DFT results

In3CuAl3Ge2 (P-62m) | PET-OMat-S (machine-learned potential) | shear modulus (Hill average) 21.42 GPa | Young's modulus (Hill average) 56.92 GPa | elastic constant C11 85.42 GPa | elastic constant C12 46.77 GPa | elastic constant C13 40.53 GPa | elastic constant C33 74.08 GPa
Rh3PtAl4 (P4/mmm, no. 123) | optB88-vdW | density of states within about 0.4 eV of the Fermi level 0.313 states/eV per atom
Sr2YS3 (P-3m1, no. 164), (10-10) surface, 10.5 Å film | r2SCAN | work function 3.2 eV
BeCd2ZnS4 (R3m, no. 160), (11-20) surface, 9.6 Å film | vdW-DF2 | ionization energy 6.3 eV
Sr2CaTaO6 (P2_1/c, no. 14), Ba_Ca center, 1 in 4 | r2SCAN | density of states within about 0.4 eV of the Fermi level 0.799 states/eV per atom
rhombohedral BaBiO3 (R-3), Lu substituting for Ba, 1 in 6 | optPBE-vdW (remark: doubtful: it includes the strain energy of another functional's geometry) | substitution energy -1.3 eV
CdO (P6_3/mmc, no. 194), (10-10) surface, 10.0 Å film | PBEsol | ionization energy 5.2 eV
Ga5P3Se3 (Pm, no. 6), Te_Se center (2-fold site), 1 in 9 | r2SCAN | substitution energy 0.7 eV
ReOF2, Bi_Re center in a sheet, 1 in 8 | optB88-vdW | ionization energy 7.0 eV
Ni3B (Cmcm, no. 63), (100) surface, 6.8 Å film | r2SCAN | surface energy 2.8 J/m2
Mn2N (P-31m, no. 162), C_N center (site 1 of 2), 1 in 9 | r2SCAN | density of states within about 0.4 eV of the Fermi level 0.501 states/eV per atom | spin polarisation near the Fermi level -6.77 % | net spin moment of the cell 45.38 μB | largest spin moment on one atom 2.540 μB
Pb3Sn2S3Se2 (Cm, no. 8), I_Se center (next to 6 Pb), 1 in 6 | LDA (remark: doubtful: it includes the strain energy of another functional's geometry) | substitution energy 0.3 eV
Pd2AuBi (Fm-3m, no. 225), (110) surface, 9.3 Å film | r²SCAN+SOC | work function 4.6 eV
K2Li2SnTe4 (Fmm2, no. 42), (110) surface, 8.6 Å film | r2SCAN (remark: doubtful: it includes the strain energy of another functional's geometry) | surface energy 0.2 J/m2
BaMgBiF (P4/nmm, no. 129), (100) surface, 9.3 Å film | HSE06 | calculated band gap 1.2 eV; vs measured: bulk BaMgBiF (LaOAgS-type (1111) tetragonal, P4/nmm): band gap 0.9 eV (powder, diffuse reflectance)
W5Mo4, (100)-oriented film, about 9 Å thick, with Ru for the outermost W | PBEsol | mean distance to the nearest neighbour 2.590 Å | height between the outermost atoms 7.462 Å | distance from a replaced site to the nearest atom of the rest of the film 2.504 Å